[PET-OMat-S+D3(BJ) (machine-learned potential)] solid hydrogen peroxide (HO) [P4_12_12], ε_biax = +0.8% in the (110) plane: volume = 7.9 Å³ per atom [experiment: unstrained HO (P41212): volume 8.24 Å³/atom (diffraction)]
[SevenNet-0 (machine-learned potential)] KHI2 [I4/mcm]: volume = 38.9 Å³ per atom
[DFT (r2SCAN)] NiCu2Pt [P4/mmm]: volume = 12.2 Å³ per atom
[DFT (PBEsol)] BaCa3Zn2 [P4mm]: volume = 31.4 Å³ per atom